Calculated properties

compound  space group  system  theory  average volume per atom [Å³/atom]  measured
CCl2F3I  Cmce  -1.2% uniaxial strain along [001]  r²SCAN+D3(BJ)  20.9  -
Sb$_2$RuFeO$_6$  Cm  uniaxial strain ε = -3% along [100]  r2SCAN  13.2  -
Y$_2$O  P-3m1  -  PBEsol  19.9  -
Na2O  P63mc  -  MACE-MPA-0 (machine-learned potential)  15.1  Na2O (Fm-3m): volume = 14.25 Å³/atom (diffraction)
inverse spinel Mg$_2$TiO$_4$  Imma  under biaxial strain of -1.5% in the (001) plane  PBEsol  10.5  -
C$_5$H$_{10}$N$_2$Se$_2$  C2/c  -  r²SCAN+D3(BJ)  9.7  -
B$_5$PAs$_3$Sb  R3m  under biaxial strain of +1% in the (0001) plane  MACE-MPA-0 (machine-learned potential)  14.5  -
Ni$_2$MnGa  I4/mmm  P = 15 GPa  CHGNet 0.3.0 (machine-learned potential)  11.0  -